| Formula | Space group | Case | Functional | Remark | Result | experiment |
|---|---|---|---|---|---|---|
| MoTe₂ | - | two-dimensional crystal, -0.8% in-plane uniaxial strain perpendicular to the shortest lattice vector | r²SCAN | - | energy relative to the unstrained cell 0.708 meV/atom; uniaxial stress, positive in tension -0.670 N/m | - |
| Mg₃PSb | #156 | at 2 gigapascals | GW (G0W0@LDA) | doubtful: the k-points may have missed a band edge, or a crossing of bands | calculated band gap 1.11 eV | - |
| ordered Sn₀.₅Ge₀.₅O₂ | #65 | under +0.75% shear between [100] and [001] | GW (G0W0@PBE) | - | calculated smallest direct gap 2.661 eV | - |
| CGeSi₂ | #160 | - | GGA-PBE | - | volume 15.5 Å³ per atom | - |
| sulvanite Cu3NbS4 | P-43m | - | r²SCAN | - | calculated band gap 1.83 eV | - |
| AlO₄RbSi | #173 | same cell size and shape as KAlSiO₄ | GGA-PBE | - | mean electron effective mass 0.46 electron masses | - |
| BaCO₃ | #194 | - | GGA-PBE | - | volume 15.2 Å³ per atom | BaCO3 (Pnma): volume 15.23 Å³/atom (298 K, diffraction) |
| CuLuS₃Sr | #63 | - | r²SCAN | - | lattice constant a 3.894 Å; lattice constant b 12.98 Å; lattice constant c 10.02 Å; density 5.541 g/cm³; mean distance to the nearest neighbour 2.493 Å; shortest distance from Sr to its first shell of neighbours 2.979 Å | a = 3.911, b = 12.95, c = 10.021 Å (powder XRD, on the paper's own axes) |
| AlAsO₃ | #160 | - | GGA-PBE | - | volume 11.7 Å³ per atom | - |
| PtPdSi2 | Pmc21 | +1% uniaxial strain along [001] | GGA-PBEsol | - | volume 14.8 Å³ per atom | - |
| RhCuAl4 | P4/mmm | - | PET-OMat-S (machine-learned potential) | - | formation energy -0.36 eV per atom | - |
| AgNi | #166 | +1.5% uniaxial deformation along [0001] | MS2 | doubtful | density of states within about 0.2 eV of the Fermi level 1.003 states/eV per atom | - |